DFT results

DFT (r2SCAN) run on CuLuPbSe₃ (Cmcm, orthorhombic) finished: computed width of the largest electronic gap close to EF = 1.325 eV, computed gap between the highest occupied and lowest unoccupied levels = 1.325 eV
mBEEF run on AgCa₂O₆Te (P1, triclinic), neutral O vacancy (V_O) (site 2 of 6), 30-atom cell, from the pure elements (remark: doubtful: it includes the strain energy of another functional's geometry) finished: E_form = 0.33 eV
DFT (LDA) run on InSbCl6 (P312), neutral Sb interstitial, 24-atom cell (remark: doubtful) finished: total spin magnetic moment of the cell = 0.333 μB, maximum site-projected spin moment = 0.121 μB
hybrid DFT (HSE06) run on Ag₅Cu (Amm2, orthorhombic) finished: electronic DOS in a window of about ±0.4 eV centered on the Fermi energy = 0.247 states/eV per atom
MACE-MPA-0 (machine-learned potential) run on V6MnRu (Amm2), neutral V-on-Mn antisite, 32-atom cell, from the pure elements finished: E_form = 0.27 eV
PET-OMat-S (machine-learned potential) run on B₃Fe₂Ru (R32, rhombohedral) finished: volume per atom = 8.8 A^3/atom
r2SCAN+D3(BJ)-ATM run on AlHg₂KS₄ (I222, orthorhombic), (001) face, 12.7 Å film finished: surface energy = 0.28 J/m²
mBEEF run on AgInSnSe4 (Imma) (remark: doubtful: it includes the strain energy of another functional's geometry) finished: ΔHf = -0.38 eV/atom
hybrid DFT (HSE06) run on CS₄Se₃Y₈ (R3̄m, rhombohedral), La dopant on an Y site (La_Y) (next to 3 S and 3 Se), 1 in 16 finished: electronic DOS in a window of about ±0.4 eV centered on the Fermi energy = 0.296 states/eV per atom
SevenNet-l3i5 (machine-learned potential) run on ordered ZnSe₀.₄Te₀.₆ (Imm2, orthorhombic) finished: ΔHf = -0.56 eV/atom
hybrid DFT (HSE06) run on C₈Si₅Ti₃ (Pm, monoclinic), Ge dopant on a C site (Ge_C) (site 3 of 8), 1 in 16 finished: energy of substitution = 3.79 eV
r2SCAN+D3(BJ) run on GaTaO₄ (gallium tantalate) (Pbcn, orthorhombic) finished: computed band-gap energy = 3.58 eV [measured: GaTaO4 (P2/c): band gap 4.61 eV (powder, diffuse reflectance)]
hybrid DFT (HSE06) run on ZrTa5Mo6 (Immm), (001) surface, 20.4 Å film finished: workfunction = 4.80 eV
hybrid DFT (HSE06) run on VGe₂ (vanadium digermanide) (P6₂22, hexagonal) finished: electronic DOS in a window of about ±0.2 eV centered on the Fermi energy = 0.441 states/eV per atom
SOGGA run on NiPtRu₂ (R3m, rhombohedral), (112̄0) face, 6.7 Å film finished: computed band-gap energy = 0.00 eV
r2SCAN+D3(BJ) run on I₂PdSe₆ (P1̄, triclinic), atomically thin sheet, 3 layers finished: EA = 4.77 eV